r2SCAN+rVV10 run on rhombohedral silver chromium diselenide (space group #160) finished: largest site-resolved magnetic moment = 2.91 μB, magnetic polarization J = 0.00 T, magnetic energy difference ΔE = E_other − EFM (lowest-energy other order) = -2 meV per magnetic atom; vs lab value: ordered moment = 2.55 μB (for Cr, powder neutron diffraction), saturation moment per atom = 0.7 μB (hexagonal delafossite-type, polar R3m, single crystal, in a saturating field, pulsed-field magnetization)